Calculated properties

## Ba$_9$Pd$_6$O$_2$ (space group P$\bar{6}$2m)
r²SCAN results
cell volume per atom: 31.3 Å3/atom

## TiNbN$_2$(10$\bar{1}$7) surface (space group R$\bar{3}$m)
GGA-PBEsol results
surface formation energy: 1.98 J/m2

## InAlP$_2$ (space group P$\bar{4}$m2)
HSE results
theoretical E$_g$^dir: 2.47 eV
measured: Al0.5In0.5P (alloy, F-43m): smallest direct gap 2.69 eV (film, 5 K)

## Cu2Pa4O11 (space group C2/c)
r²SCAN results
net magnetization: 0.00 μB per atom

## Lu$_6$Pt$_7$Cu (space group R$\bar{3}$)
MS2 results
formation energy from the elements: -1.05 eV atom⁻¹

## CuCdSCl (space group Pmmn)
r2SCAN+rVV10 results
net magnetization: 0.00 μB per atom

## TaPt$_6$Cu$_2$(0001) surface (space group P$\bar{3}$1m), slab: large
RPBE results
E$_{ad}$ of O using RPBE: 2.26 eV
ΔE$_{ads}$(OH) at the RPBE level: 1.12 eV
O adsorption energy minus OH adsorption energy (RPBE): 1.15 eV

## Bi$_2$BeTa$_2$O$_9$ (space group Cc)
r²SCAN results
net magnetization: 0.00 μB per atom

## CuAl3O6 (space group R3)
r²SCAN results
ρ: 4.57 g cm⁻³
ΔE vs. competing phases: 35 meV/atom
cohesive energy E$_c$: 5.77 eV atom⁻¹

## Ti$_7$CuAl$_4$(31$\bar{1}$) surface (space group Pm)
r²SCAN results
surface formation energy: 1.81 J/m2

## orthorhombic Cd2RuCl6 (space group Pnnm)
HSE results
theoretical E$_g$^dir: 2.57 eV

## NdUO$_4$ (space group I4$_1$/amd)
HSE results
remark: 4f levels left out
theoretical E$_g$^dir: 2.71 eV

## Sc$_2$CuAl$_3$ (space group R$\bar{3}$m)
r²SCAN results
incompressibility: 101 GPa

## NaLuPt$_6$Ag$_2$B$_2$(0001) surface (space group P6/mmm)
r²SCAN results
surface formation energy: 1.15 J/m2

## B$_2$SO$_6$(101) surface (space group C2)
r2SCAN+rVV10 results
remark: may be polar
surface formation energy: 1.13 J/m2

## Ga$_2$SiS$_2$(11$\bar{2}$0) surface (space group R3m)
r2SCAN+D4 results
surface formation energy: 1.00 J/m2

## Ni$_4$GeSi$_7$ (space group P$\bar{4}$3m)
r²SCAN results
net magnetization: 0.00 μB per atom

## ZrP$_2$ (zirconium diphosphide) (space group P4/nmm), (001) facet
r²SCAN results
E$_{vac}$ − E$_F$: 5.70 eV

## Ag$_4$F$_3$ (space group P$\bar{3}$m1)
r2SCAN+rVV10 results
modulus of rigidity (G): 19 GPa
elastic modulus (E): 53 GPa

## TaPt (space group Pmma)
GGA-PBEsol results
incompressibility: 270 GPa

## BeZn$_2$Si$_3$As$_6$ (space group C2)
r²SCAN results
ρ: 4.53 g cm⁻³
ΔE vs. competing phases: 5 meV/atom
cohesive energy E$_c$: 3.44 eV atom⁻¹

## CaAl3C2N (space group P63/mmc), (0001) surface
r²SCAN results
surface formation energy: 1.19 J/m2

## Cu$_2$ReCl$_6$ (space group P$\bar{3}$)
r²SCAN results
net magnetization: 0.00 μB per atom

## Na$_2$TiO$_3$ (space group Cmc2$_1$)
HSE results
theoretical bandgap: 5.78 eV

## ScSeS (space group P$\bar{1}$)
r²SCAN results
remark: without LO-TO splitting
highest phonon wavenumber at q = 0 (without LO–TO splitting): 302 cm-1

## SrCu$_9$Al$_4$(100) surface (space group I4/mcm)
r²SCAN results
E$_{vac}$ − E$_F$: 3.51 eV

## TiFeCoSi (space group R$\bar{3}$m)
r²SCAN results
incompressibility: 210 GPa

## Ba$_3$Sr$_3$Be$_2$O$_8$ (space group R32)
r²SCAN results
ρ: 5.29 g cm⁻³
ΔE vs. competing phases: 29 meV/atom
cohesive energy E$_c$: 5.50 eV atom⁻¹

## MnC4O5N (space group C2/c)
r2SCAN+rVV10 results
cell volume per atom: 14.6 Å3/atom

## beta-lead dioxide(110) surface (space group P4$_2$/mnm)
r²SCAN results
E$_{vac}$ − E$_{VBM}$: 7.79 eV

## HfZr$_2$(30$\bar{3}$1) surface (space group P6/mmm)
r²SCAN results
surface formation energy: 2.07 J/m2

## Co3NiGe4 (space group Pm)
r²SCAN results
largest local moment: 1.02 Bohr magnetons
saturation magnetic polarisation J$_s$: 0.11 T
spin polarization ratio at the Fermi energy (absolute value): 65 %